formula	space group	system	theory	average volume per atom [Å3/atom]	expt.
tetragonal Ga2S2Te	I4_1md	-	LDA	24.3	-
2H-SiC	P63mc	-	r²SCAN	10.3	volume = 10.34 Å³/atom (diffraction)
trigonal CdZn3S3Te	P3m1	+0.75% uniaxial strain along [1-100]	PBEsol	22.7	-
cubic Fr2LuAgBr6	Fm-3m	-	r²SCAN	35.3	-